DFT results

Q: What does PET-MAD-S 1.6+D3(BJ) (machine-learned potential) give for α-beryllium bromide (+3% axial strain in the [001] direction)?
A: The volume is 27 Å³/atom.
Measurements on unstrained BeBr2 (Ibam) find a volume of 26.77 Å³/atom (diffraction).

Task: estimate the GGA-PBEsol result for hexagonal Mn₂TaB₆ (P6/mmm, #191).
Answer: volume 8 Å³/atom

Task: estimate the GGA-PBE result for CaCd2 (P63/mmc).
Answer: volume 26 Å³/atom

Task: estimate the GGA-PBE result for gamma-tellurium dioxide (P2₁2₁2₁, #19) ((100) in-plane biaxial strain of -1%).
Answer: volume 17 Å³/atom
When unstrained TeO2 (P212121) is measured, the volume is 15.23 Å³/atom (diffraction).

Q: What does PBE+D3(BJ) give for GaTaAs2Br2 (Pm) (at 0.5 GPa)?
A: The volume is 23 Å³/atom.

Q: What does GGA-PBE give for rhombohedral InAuSTe (R3m, #160)?
A: The volume is 30 Å³/atom.

Q: What does MACE-MPA-0 (machine-learned potential) give for tetragonal Co₂Fe₃V₃ (P-4m2, #115) ((001) in-plane biaxial strain of +0.5%)?
A: The volume is 12 Å³/atom.

Task: estimate the CHGNet 0.3.0 (machine-learned potential) result for Mn3Sn (I4/mmm).
Answer: volume 15 Å³/atom
When Mn3Sn (P63/mmc) is measured, the volume is 15.77 Å³/atom (diffraction).

Task: estimate the GGA-PBEsol result for orthorhombic GeSi₂O₆ (C222, #21) ((010) in-plane biaxial strain of +1%).
Answer: volume 15 Å³/atom

Task: estimate the PET-OMat-S (machine-learned potential) result for rhombohedral Sb₁₀Te₃ (R-3m, #166).
Answer: volume 33 Å³/atom
Experimentally, Sb10Te3 (R-3m) has a volume of 30.84 Å³/atom (293 K, diffraction).

Task: estimate the BLYP result for cubic PbNiC (F-43m, #216).
Answer: volume 17 Å³/atom

Q: What does GGA-PBEsol give for tetragonal ordered Nb₀.₅Ta₀.₅Mo (P4/mmm, #123)?
A: The volume is 16 Å³/atom.

Task: estimate the GFN1-xTB (tight binding) result for SnGe (P63mc).
Answer: volume 28 Å³/atom

Task: estimate the SevenNet-0 (machine-learned potential) result for Co4GeAs (P-6m2).
Answer: volume 12 Å³/atom

Task: estimate the GGA-PBEsol result for WSO6 (P4mm).
Answer: volume 12 Å³/atom

Q: What does PBE+D3 give for rhombohedral Cu₂Li₇N₃ (R-3m, #166)?
A: The volume is 11 Å³/atom.

Q: What does PET-OMAD-S (machine-learned potential) give for Hf3Sn3N8 (R-3m)?
A: The volume is 13 Å³/atom.

Task: estimate the PET-OMat-S (machine-learned potential) result for orthorhombic SiWO₅ (Pmma, #51).
Answer: volume 12 Å³/atom

Q: What does CHGNet 0.3.0 (machine-learned potential) give for trigonal ZnMnAsF (P3m1, #156) (pressure: 6 GPa)?
A: The volume is 18 Å³/atom.

Task: estimate the PET-OMat-S (machine-learned potential) result for cubic germanium(IV) nitride (I-43d, #220).
Answer: volume 12 Å³/atom

Q: What does rigid-ion Morse (force field) give for orthorhombic SnTiSr₂O₆ (Pmm2, #25) (pressure: 2.5 GPa) (remark: doubtful)?
A: The volume is 13 Å³/atom.

Q: What does PBE+D3(BJ) give for orthorhombic ordered W₀.₇₅Mo₀.₂₅Se₂ (Pmm2, #25) ((010) in-plane biaxial strain of +1.5%)?
A: The volume is 20 Å³/atom.

Task: estimate the PBE+D3(BJ) result for MoVS2Se2 (P3m1) (-1.2% biaxial strain in the (0001) plane).
Answer: volume 18 Å³/atom

Q: What does GGA-PBE give for Li2SnF6 (P-31m) (-0.5% uniaxial strain along [11-20])?
A: The volume is 11 Å³/atom.